{"compound": "Cd5Se3Te2", "space_group": "I-4m2", "system": "(100) surface, 8.8 Å film", "experiment": "CdSe0.6Te0.4 (hexagonal, P63mc): band gap 1.55 eV (film, optical absorption)", "method": "DFT (LDA)", "calculated smallest direct gap [eV]": 1.146}
{"compound": "tetragonal Mg5PdAg4(110) slab", "space_group": "P4/mmm, no. 123", "system": "9.2 Å film", "method": "DFT-r2SCAN", "density of states within about 0.2 eV of the Fermi level [states/eV per atom]": 0.424}
{"compound": "tetragonal ordered Mg0.75Zn0.25Au(110) slab", "space_group": "P4/mmm, no. 123", "system": "6.9 Å film", "method": "DFT-r2SCAN", "surface energy [J/m²]": 0.9}
{"compound": "rhombohedral ScZrPSe(11-20) slab", "space_group": "R3m, no. 160", "system": "7.3 Å film", "method": "r2SCAN+rVV10", "surface energy [J/m²]": 1.6}
{"compound": "TiMo3Se7Te", "space_group": "P1", "system": "S substituting for Se (site 3 of 7), 1 in 14", "method": "HSEsol+SOC", "density of states within about 0.4 eV of the Fermi level [states/eV per atom]": 0.216}
{"compound": "SrZn2F6", "space_group": "C2/m", "system": "neutral Zn vacancy, 36-atom cell", "method": "DFT-PBEsol", "largest spin moment on one atom [μB]": 0.224}
{"compound": "Tl4InBr5", "space_group": "I4/m", "system": "(100) surface, 20.7 Å film", "method": "DFT-HSE06", "ionization energy [eV]": 5.6}
{"compound": "rhombohedral Mg5Bi(10-10) slab", "space_group": "R32, no. 155", "system": "6.4 Å film", "method": "DFT-r2SCAN", "surface energy [J/m²]": 0.6}
{"compound": "La4FeRuRh2Ge8", "space_group": "Cm", "method": "DFT-r2SCAN", "formation energy [eV per atom]": -0.8}
{"compound": "rutile-type SiO2", "system": "substitutional P on the Si site, 1 in 8", "method": "DFT-PBEsol", "remark": "doubtful", "net spin moment of the cell [μB]": 0.500, "largest spin moment on one atom [μB]": 0.157}
{"compound": "rock-salt GaTe(001) slab", "system": "17.4 Å film", "method": "SCAN", "remark": "doubtful: it includes the strain energy of another functional's geometry", "surface energy [J/m²]": 0.2}
{"compound": "monoclinic Sn4S3Se4Te", "space_group": "Pm, no. 6", "method": "r2SCAN+D3(BJ)", "calculated gap between filled and empty levels [eV]": 0.000}